According to PBEsol+U, Cl7K3Mn2 (#139) has a largest single-site spin moment (m_max) of 4.579 μ_B.
According to PBE, Al3P2As (Imm2) (+0.8% biaxial strain in the (001) plane) has an atomic volume of 21.9 Å^3/atom.
According to HSE06, Hf2KLaO6 (#25) has a calculated min. direct gap of 5.369 eV.
According to PBE, Al2S3 (aluminum sulfide) (#148) (in the Cr2S3 lattice) has a calculated min. direct gap of 2.215 eV. As measured, unstrained Al2S3 (α, P61) has a band gap of 4.1 eV (300 K).
At the PBE+D3(BJ) level, GaS (gallium(II) sulfide) (#166) shows a volumetric mass density of 3.915 g/cm^3, an average nearest-neighbor distance of 2.344 Å, a cell parameter a of 3.601 Å, a c of 23.07 Å and a closest interatomic contact involving gallium of 2.344 Å. In experiments on it, a = 3.605, c = 23.45 Å (3-layer polytype, powder X-ray diffraction). In experiments on GaS (hexagonal (lamellar), P63/mmc), the density is 3.86 g/cm³.
According to PBEsol, BaSi (Cmcm) has a volumetric mass density of 4.508 g/cm^3, an average nearest-neighbor distance of 2.919 Å, a cell parameter a of 4.968 Å, a b of 12.00 Å, a c of 4.088 Å and a Si-site bond length averaged over the 2 nearest neighbours of 2.469 Å. In the lab, it shows a density of 4.433 g/cm³ (X-ray) and a = 5.028, b = 11.929, c = 4.131 Å (diffraction, on the paper's own axes).
According to PBEsol, cubic diamond (carbon) (+3.6% equibiaxial strain in (001), other strain components zero) has a min. optical phonon freq. at Γ (imag. as negative) of 1210 cm-1.
At the PBEsol level, MoN5Ti4 (#166) ([0001] axis strained uniaxially by +1.5%) shows a D(E) averaged from about 0.2 eV below to about 0.2 eV above EF of 0.424 states/eV per atom, an E(ε) − E(0) of 2.216 meV per atom and a uniaxial stress σ (positive in tension) of 5.575 GPa.